HSEsol gives ZnIn2Te4 (space group #82) a ΔHf of -0.48 eV per atom.
MS2 gives D03 Fe3Ga (space group Fm-3m) a compression modulus of 164 GPa.
DFT-LDA predicts that Pb (space group Fm-3m) has an elastic constant C33 of 61.1 GPa, an elastic constant C44 of 20.8 GPa and an elastic constant C66 of 20.8 GPa. In the lab, it shows a C44 of 14 GPa (fcc, single crystal).
B3LYP predicts that green phase BaY2CuO5 has a μ_spin(Cu) of 0.67 μ_B. Measurements on it find an ordered moment of 0.55 μB (orthorhombic Pnma, for Cu, neutron diffraction).